First-principles data

Ga$_2$AlAs$_3$ (I$\bar{4}$m2) by HSE06@PBE -> computed bandgap 1.6 eV
ordered NaMg$_{0.5}$Cd$_{0.5}$ (P6$_3$/mmc) by RPBE (remark: without LO-TO splitting) -> maximum zone-center phonon frequency (no LO-TO splitting) 176 cm⁻¹
As$_2$Se$_3$, two-dimensional crystal, uniaxial Δa/a$_0$ = -1.2%, with a the shortest lattice vector by HSE06+D3(BJ) -> E$_{vac}$ − E$_{CBM}$ 4.0 eV
HfTi$_2$SrO$_6$ (R32), P = 6 GPa by BLYP -> D(E) averaged from about 0.2 eV below to about 0.2 eV above E$_F$ 0.428 states/eV per atom, spin polarization near the Fermi level 39.80 %, largest local magnetic moment (spin contribution) 0.536 μB
ordered VCl$_{1.5}$Br$_{1.5}$, two-dimensional crystal, lattice fixed to that of Ti$_2$Cl$_3$Br$_3$ by PET-OMat-S (machine-learned potential) (remark: without LO-TO splitting) -> maximum zone-center phonon frequency (no LO-TO splitting) 319 cm⁻¹
W$_3$NbSi$_8$ (Cmmm) by MACE-MPA-0 (machine-learned potential) -> K$_0$ 285 GPa
TiTa$_2$C$_3$ (P$\bar{3}$m1), -2.25% (11$\bar{2}$0) biaxial strain by r2SCAN -> strain energy 24.35 meV/atom, average of the two in-plane principal stresses (tension taken as positive) -16.34 GPa
Y$_2$GaInN$_4$ (P$\bar{4}$2m) by SevenNet-l3i5+D3(BJ) (machine-learned potential) -> lowest zone-center optical phonon frequency (negative if imaginary) 105.5 cm⁻¹
SnSiO4 (P-6m2) by PBEsol -> CBM effective mass 0.54 m0
LaCaAgTeO$_6$ (F$\bar{4}$3m) by PBE -> lowest zone-center optical phonon frequency (negative if imaginary) -260.3 cm⁻¹
ordered W$_{0.5}$Mo$_{1.5}$N (Cm), -4.5% (001) biaxial strain by LAK -> D(E) averaged from about 0.4 eV below to about 0.4 eV above E$_F$ 0.475 states/eV per atom
Cu$_3$Pt (Pm$\bar{3}$m) by rev-vdW-DF2 -> elastic stiffness c44 85.18 GPa, VRH Poisson's ratio 0.352, longitudinal sound velocity v$_l$ (polycrystalline) 4.464 km/s, isotropic aggregate V$_S$ 2.131 km/s, Debye temperature (elastic) 304.0 K
Ta$_3$SiC$_4$ (P$\bar{4}$3m) by r2SCAN -> unit-cell edge length a 4.724 Å, density 9.749 g/cm^3, average nearest-neighbor distance 1.984 Å, smallest first-neighbour distance of tantalum 2.091 Å, distance from Ta to its farthest first-shell neighbor 2.091 Å
AuCu3-type In$_3$Sc (Pm$\bar{3}$m) by PBEsol (remark: doubtful) -> D(E) averaged from about 0.2 eV below to about 0.2 eV above E$_F$ 0.515 states/eV per atom, ⟨v$_F$⟩ 5.746 10⁵ m/s
Ge$_2$Ga$_2$Te$_5$ (P$\bar{3}$m1) by LDA (remark: doubtful) -> D(E) averaged from about 0.2 eV below to about 0.2 eV above E$_F$ 0.381 states/eV per atom
ordered Ti$_{0.5}$Zr$_{0.5}$O$_2$ (Cmmm), P = 5 GPa by rigid-ion Morse (force field) -> volume per atom 11 A^3/atom
BaO$_6$BrCl (Cc), +2.4% (010) biaxial strain, out-of-plane dimension fixed by MACE-MPA-0+D3(BJ) (machine-learned potential) -> strain energy 4.163 meV/atom, average of the two in-plane principal stresses (tension taken as positive) 1.388 GPa
Al$_2$Ta$_3$Zr$_3$C$_4$ (P3m1), lattice fixed to that of Ti$_3$Ta$_3$Al$_2$C$_4$ by r2SCAN -> average nearest-neighbor distance 2.283 Å, average nearest-neighbor distance at the 3-coordinate Zr site 2.198 Å
ordered Zr$_{0.5}$Ti$_{0.5}$N (P$\bar{6}$m2) by r2SCAN -> volume per atom 11 A^3/atom
AlCuLa$_4$O$_8$ (C2/m) by PBE+U -> CBM effective mass 1.42 m0
Ni$_5$PtFeMn (P4/mmm), -1.5% (100) biaxial strain, out-of-plane dimension fixed by PBEsol -> average nearest-neighbor distance 2.470 Å, smallest first-neighbour distance of nickel 2.451 Å, distance from Ni to its farthest first-shell neighbor 2.548 Å
Al$_4$Ga$_3$P$_2$As$_5$ (Cm), -3% (010) biaxial strain by PBEsol -> unit-cell edge length a 16.77 Å, length of lattice vector b 4.050 Å, length of lattice vector c 9.423 Å, density 4.218 g/cm^3, average nearest-neighbor distance 2.372 Å, smallest first-neighbour distance of arsenic 2.400 Å
ordered Sn$_{0.1}$Si$_{0.9}$ (Imm2) by PET-OMAD-S (machine-learned potential) -> volume per atom 21 A^3/atom
YFeO3 (R-3) by r2SCAN -> largest local magnetic moment (spin contribution) 3.985 μB
Hf$_2$LaNaO$_6$ (P4/mmm), P = 9 GPa by PBEsol -> volume per atom 13 A^3/atom
NiO (Fm-3m) by PBEsol (remark: not the ground state) -> D(E) averaged from about 0.2 eV below to about 0.2 eV above E$_F$ 0.870 states/eV per atom, ⟨v$_F$⟩ 3.622 10⁵ m/s, spin polarization near the Fermi level -20.33 %, VRH shear modulus G 52.91 GPa, Hill-averaged Young's modulus 145.1 GPa, elastic stiffness c11 269.3 GPa [measured: shear modulus 90.77 GPa (single crystal, 298 K), Young's modulus 231.9 GPa (single crystal, 298 K), C11 344.6 GPa (bunsenite, single crystal, 298 K)]
GaBP$_2$ (P3m1) by rSCAN -> direction-averaged hole mass m$_h$ (harmonic mean) 0.325 m0
ZnTe (P6422) by HSE06@PBE -> computed minimum direct band gap 1.280 eV [measured: ZnTe (F-43m): band gap 2.26 eV]
6H-ZnSe by PBE -> CBM effective mass 0.09 m0 [measured: ZnSe (phase not stated): electron mass 0.16 m_e (4.2 K, photoluminescence)]
VNb$_2$TaO$_{10}$ (Pm), P = 3 GPa by PBE -> computed bandgap 1.0 eV
AlCuTe$_2$ (R$\bar{3}$m) by PBEsol -> unit-cell edge length a 3.955 Å, length of lattice vector c 19.25 Å, density 6.605 g/cm^3, average nearest-neighbor distance 2.776 Å [measured: AlCuTe2 (chalcopyrite, I-42d): density 5.5 g/cm³]
AlInSc$_2$O$_6$ (R3) by r2SCAN -> static k value 15